Q: What does DFT-PBEsol give for ZrHfGe2Si2 (C2) (-0.75% uniaxial strain along [001])?
A: The longest distance from Si to its first shell of neighbours is 3.418 Å and the mean transverse strain is 0.153 %.

Task: estimate the MACE-MPA-0 (machine-learned potential) result for TiHf₂VSi₄ (Pmmm) (remark: without LO-TO splitting).
Answer: highest zone-center phonon 362 cm⁻¹

Q: What does DFT (r2SCAN) give for Ba₃HfTi₂O₉ (Amm2)?
A: The formation energy is -3.55 eV per atom.

Task: estimate the SCAN result for ordered Sc₀.₅In₀.₅N (Pmm2) (under biaxial strain of +1.5% in the (001) plane, other dimensions fixed).
Answer: computed smallest direct gap 1.746 eV

Q: What does RPBE give for MnFeCo₃Pd₃ (P4mm)?
A: The density of states within about 0.2 eV of the Fermi level is 0.939 states/eV per atom, the spin polarisation near the Fermi level is -64.16 % and the largest spin moment on one atom is 3.744 μB.

Q: What does DFT-PBE give for W3Mo2 (C2/m) (+1% biaxial strain in the (010) plane)?
A: The longest distance from Mo to its first shell of neighbours is 2.780 Å and the strain normal to the (010) plane is -0.866 %.

Task: estimate the GLLB-SC result for CaGa2PbO6 (R-3) (at 3 GPa) (remark: doubtful).
Answer: hole mass (harmonic mean over directions) 2.635 m_e

Q: What does DFT (LDA) give for Al₄P₂AsSb (Pmm2)?
A: The formation energy is -0.42 eV per atom.

Q: What does DFT-PBE give for NaSr₂LaTi₄O₁₂ (P4̄2m) ((001) biaxial strain, ε = -1.6%)?
A: The strain normal to the (001) plane is 1.196 %.

Q: What does PET-OMat-S (machine-learned potential) give for CdSnN₂ (P4̄m2) (keeping the ZnSnN₂ lattice)?
A: The bulk modulus is 217 GPa.

Q: What does DFT (LDA) give for L12 Pd₃Sn (remark: without LO-TO splitting)?
A: The highest zone-center phonon is 211 cm⁻¹.

Q: What does DFT-PBE give for w-BN (P63mc) (+2.4% biaxial strain in the (0001) plane)?
A: The computed band gap is 5.37 eV.
In experiments on unstrained BN (hexagonal, P63/mmc), the band gap is 6.0 eV.

Task: estimate the rVV10 result for AlBNAs (P3m1).
Answer: formation energy 0.01 eV per atom

Task: estimate the rigid-ion Morse (force field) result for ordered Sn₀.₅Si₀.₅O₂ (Cmmm) ([010], [100] shear strain component = +1.5%).
Answer: energy relative to the unstrained cell 0.750 meV/atom and shear stress 1.570 GPa

Q: What does vdW-DF-C09 give for hexagonal GaP?
A: The bulk modulus is 79 GPa.
Measurements on GaP (F-43m) find a bulk modulus of 88.7 GPa.

Q: What does DFT (LDA) give for Ni2In-type MnPtGa (magnetic ordering: ferromagnetic)?
A: The density of states within about 0.4 eV of the Fermi level is 0.595 states/eV per atom, the spin polarisation near the Fermi level is -30.84 % and the largest spin moment on one atom is 3.461 μB.

Task: estimate the DFT (LDA) result for NbMoSe₂Te₂ (P2/m) (remark: doubtful: it relaxed to a cell whose proportions differ from the given one's by over 8%).
Answer: computed band gap 0.00 eV

Q: What does PET-OMAD-S (machine-learned potential) give for ZrTaSi₂ (Pmmn)?
A: The formation energy is -0.48 eV per atom.

Q: What does DFT-PBEsol give for CaZn₂Sb₂ (I4/mmm) (at 4 gigapascals)?
A: The volume is 22.4 Å³ per atom.
Experimentally, CaZn2Sb2 (P-3m1) at ambient pressure has a volume of 25.50 Å³/atom (diffraction).

Q: What does DFT (LDA) give for an isolated sheet of VOCl (in-plane strain: +2.4%, biaxial)?
A: The work function is 5.51 eV.

Task: estimate the SevenNet-l3i5+D3(BJ) (machine-learned potential) result for an isolated sheet of BiSbI₆ (in-plane strain: +1.6%, biaxial) (remark: without LO-TO splitting).
Answer: highest zone-center phonon 139 cm⁻¹

Task: estimate the vdW-DF2 result for YTiO₃ (P6₃/mmc).
Answer: magnetic moment 0.04 μB per atom
In the lab, YTiO3 (phase not stated) shows a saturation moment per atom of 0.168 μB (single crystal, 4.2 K).

Task: estimate the DFT (r2SCAN) result for PtBi2 (P-3m1) (started as P-3m1) (remark: doubtful: it includes the strain energy of another functional's geometry).
Answer: formation energy -0.22 eV per atom

Task: estimate the hybrid DFT (HSE06) result for TlCuZrN2 (P-4m2).
Answer: computed smallest direct gap 0.185 eV